Calculations on rhombohedral octalithium plumbate (R-3) (uniaxially strained by -1.6% along [0001]) with r²SCAN yield a calculated electronic band gap of 3.2 eV.
With SevenNet-0+D3(BJ) (machine-learned potential), we obtain for γ-indium(II) selenide (uniaxially strained by -3% along [0001]) a wavenumber of the lowest-lying optical phonon at the Brillouin zone centre (negative if imaginary) of 15.69 cm⁻¹.
Calculations on YCl (R-3m) with LDA (remark: doubtful: the average over energy may be far from the value at the Fermi level itself, and can even change the other way) yield a density of electronic states g(E) within roughly 0.2 eV on either side of the Fermi level of 1.489 states/eV per atom.
Calculations on rhombohedral LuTlSe2 (lutetium thallium selenide) (R-3m) (using the ScTlSe2 cell parameters) with PBEsol yield a wavenumber of the lowest-lying optical phonon at the Brillouin zone centre (negative if imaginary) of 50.79 cm⁻¹.
Calculations on monoclinic Ta5MoC6 (tantalum molybdenum carbide) (C2/m) with PET-OMat-S (machine-learned potential) yield a volume of 11 Å³/atom.
Calculations on tetragonal YSc2InN4 (yttrium scandium indium nitride) (I-4m2) with PBE yield a calculated minimum direct band gap of 0.784 eV.
Calculations on rhombohedral Co4GeSi3 (R3) (uniaxially strained by +0.5% along [0001]) with GFN1-xTB (tight binding) (remark: without LO-TO splitting) yield an ω_max(Γ) of 411 cm⁻¹.
With PBEsol, we obtain for B2 MgSc (uniaxially strained by -1% along [110]) a density of electronic states g(E) within roughly 0.2 eV on either side of the Fermi level of 1.238 states/eV per atom, a ⟨v_F⟩ of 3.004 10⁵ m/s, an energy relative to the unstrained structure of 0.356 meV atom⁻¹ and a σ_uniaxial (tensile > 0) of -0.571 GPa.
Calculations on cubic Mg2AgCd intermetallic (Fm-3m) (uniaxially strained by -2% along [111]) with PBE+D4 yield a density of electronic states g(E) within roughly 0.2 eV on either side of the Fermi level of 0.273 states/eV per atom and a ⟨v_F⟩ of 12.56 10⁵ m/s.
With r²SCAN+D3(BJ), we obtain for trigonal CdHgSSe (P3m1) a volume of 27 Å³/atom.
Calculations on TaNbC2 (P4/mmm) with PBE yield a density of electronic states g(E) within roughly 0.2 eV on either side of the Fermi level of 0.337 states/eV per atom.
Calculations on tetragonal SrMgS2 (strontium magnesium sulfide) (P4/mmm) with AM05 yield a wavenumber of the lowest-lying optical phonon at the Brillouin zone centre (negative if imaginary) of -93.56 cm⁻¹.
With PBE, we obtain for tetragonal TiAlN2 (titanium aluminum nitride) (P4/mmm) a density of electronic states g(E) within roughly 0.2 eV on either side of the Fermi level of 0.256 states/eV per atom and a ⟨v_F⟩ of 6.636 10⁵ m/s.
With HSE06, we obtain for InBP2 (P-6m2) a calculated electronic band gap of 0.0 eV.
With PBE, we obtain for orthorhombic GeHfO4 (Cmmm) (uniaxially strained by -1.6% along [001]) a calculated electronic band gap of 1.5 eV.
Calculations on hexagonal molybdenum(III) bromide (P6_3/mcm) (+1.6% equibiaxial strain in (10-10)) with PBE+D3(BJ) yield a c-axis lattice parameter of 6.058 Å, a crystallographic density D_x of 4.859 g/cm^3, a mean distance to the closest neighbouring atom of 2.588 Å, a smallest first-neighbour distance of molybdenum of 2.587 Å, a d_max from Mo to its first coordination shell of 2.589 Å and a strain perpendicular to the (10-10) plane of -0.742 %. In experiments on unstrained MoBr3 (hexagonal, P63/mcm), the density is 4.89 g/cm³ (298 K).
With PBE, we obtain for paraguanajuatite (dibismuth triselenide) a calculated electronic band gap of 0.2 eV. In the lab, it shows a band gap of 0.27 eV (tetradymite, 298 K).
With PBE, we obtain for In2Ga3AlN6 (Cm) (+2.4% biaxial strain in the (100) plane) a d_max from N to its first coordination shell of 2.213 Å and a strain perpendicular to the (100) plane of -1.825 %.
Calculations on delafossite ScCuO2 (R-3m) with r²SCAN yield a volume of 13 Å³/atom. Measurements on ScCuO2 (R-3m) find a volume of 12.75 Å³/atom (diffraction).
With LDA, we obtain for tetragonal dihydrogen monoxide (P4_2nm) (uniaxially strained by +3.6% along [001]) a CBM effective mass of 0.42 mₑ.
With SevenNet-0 (machine-learned potential), we obtain for tetragonal WCrCN (I-4m2) (at a pressure of 2 GPa) a volume of 10 Å³/atom.
With HSE06@PBE, we obtain for antifluorite K2ReBr6 (Fm-3m) (+2.4% biaxial strain in the (001) plane) (remark: not the ground state) a calculated electronic band gap of 2.4 eV.
With SCAN, we obtain for tetragonal KBiZr2O6 (potassium bismuth zirconium oxide) (P4/mmm) (remark: doubtful: it includes the strain energy of another functional's geometry) a formation energy from the elements of -2.8 eV per atom.
With r²SCAN, we obtain for CoWP (Pnma) (+1% uniaxial strain along [010]) a d_max from Co to its first coordination shell of 2.334 Å and a mean lateral strain ε_lat of -0.302 %.
With r²SCAN, we obtain for rhombohedral GdScTe2 (gadolinium scandium telluride) (R-3m) (uniaxially strained by +1.6% along [1-100]) a net spin moment of 1.7 μB/atom.
With PBEsol, we obtain for LaTiAl4 (P6/mmm) (+1.5% uniaxial strain along [11-20]) a c-axis lattice parameter of 6.843 Å, a crystallographic density D_x of 4.122 g/cm^3, a mean distance to the closest neighbouring atom of 2.742 Å, a smallest first-neighbour distance of aluminum of 2.571 Å, a d_max from Al to its first coordination shell of 3.270 Å and a mean lateral strain ε_lat of -0.395 %.
With PET-MAD-S 1.6+D3(BJ) (machine-learned potential), we obtain for ZnTlGaO4 (R3m) (+0.75% biaxial strain in the (10-10) plane) a volume of 12 Å³/atom.
With PBE, we obtain for cubic PbZrO3 (Pm-3m) (remark: doubtful) a mean distance to the closest neighbouring atom of 2.267 Å and an avg. NN distance at the Zr site (6 neighbors) of 2.094 Å.
Calculations on Sb2AsPO10 (C2) with PBE+D3 yield a calculated electronic band gap of 2.0 eV.
With r²SCAN, we obtain for hexagonal ScAl3C3 (scandium aluminum carbide) (P6_3/mmc) a calculated electronic band gap of 0.3 eV.
With PBE, we obtain for orthorhombic hafnium(IV) silicate (Cmmm) (shear strain of +3% between the [010] and [100] directions) a directionally averaged hole effective mass (harmonic mean) of 1.806 mₑ, an energy relative to the unstrained structure of 2.103 meV atom⁻¹ and a shear stress component of 2.136 GPa.
With r²SCAN, we obtain for tetragonal Ba2ZrTiO6 (barium zirconium titanium oxide) (P4/mmm) (input structure in space group P4/mmm) (remark: doubtful: it includes the strain energy of another functional's geometry) a formation energy from the elements of -3.5 eV per atom.